Simulation summary

| compound | symmetry | system | theory | remark | result | measured |
|---|---|---|---|---|---|---|
| Pt2 Ta1(001) surface | I4/mmm | d_slab = 4.2 Å | r2SCAN+SOC | - | density of states within about 0.2 eV of the Fermi level 1.131 states/eV per atom | - |
| Al6 Co5 Ir1 | Cmmm | - | PBEsol | - | volume 12 Å³ per atom | - |
| Ni2 Si6 Ti1 | P-3m1 | Sc dopant on a Ti site, 1 out of 4 | r2SCAN+SOC | - | substitution energy -0.3 eV | - |
| C6 Fe1 Mn2 N6 | P-31m | neutral Mn vacancy, supercell size: 30 atoms | HSE06 | doubtful | calculated widest gap near the Fermi level 2.074 eV | - |
| φ-AgIn2 | I4/mcm | - | PBEsol | - | density of states within about 0.4 eV of the Fermi level 0.378 states/eV per atom | - |
| As1 Fe3 | Pm-3m | - | MS-B86bl | - | magnetic moment 1.9 μB per atom | - |
| In1 Ir2 Zr1 | P4/mmm | neutral Ir on the In site, supercell size: 32 atoms | r2SCAN-L | - | density of states within about 0.4 eV of the Fermi level 0.365 states/eV per atom | - |
| Hf5MnSb2 | I4/mcm | (101) surface, 4.9 Å film | PBEsol+DMFT | - | largest lasting moment of a d shell in the paramagnet 0.259 μB; largest instantaneous moment of a d shell 1.907 μB; mass enhancement of the quasiparticles 1.058 | - |
| Cu1 K1 Se1 | P6_3/mmc | As dopant on a Se site, 1 out of 8 | AM05 | doubtful | net spin moment of the cell 0.313 μB; largest spin moment on one atom 0.041 μB | - |
| Ba2 O3 Pd1 | Immm | - | LDA (VWN) | - | density of states within about 0.2 eV of the Fermi level 0.177 states/eV per atom | - |
| Ag1 Al6 Cu1 | Fm-3m | neutral Ag vacancy, 32 atoms per supercell, pure elements as reference | TM | doubtful: it includes the strain energy of another functional's geometry | formation energy 0.5 eV | - |
| Hf1 Pb1 Pt2 | P4/mmm | - | HSE06 | - | volume 19 Å³ per atom | - |
| Se1 Ta2 | P4/nmm | - | r2SCAN+D3(BJ) | - | lattice constant a 3.363 Å; lattice constant c 9.914 Å | a = 3.375, c = 9.832 Å |
| In2 Mg1 Sc3 | - | film, in (110) orientation,, around 8 Å in thickness | HSE06 | - | work function 4.1 eV | - |
| In2CrTeO8 | Cmmm | - | PBEsol | - | volume 12 Å³ per atom | - |
| Cs2ScCoBr6 | P-3m1 | - | PBEsol | - | elastic constant C44 7.01 GPa; largest spin moment on one atom 1.845 μB; Poisson's ratio (Hill average) 0.277; longitudinal speed of sound in a polycrystal 2.491 km/s; transverse speed of sound in a polycrystal 1.384 km/s; elastic Debye temperature 147.4 K | - |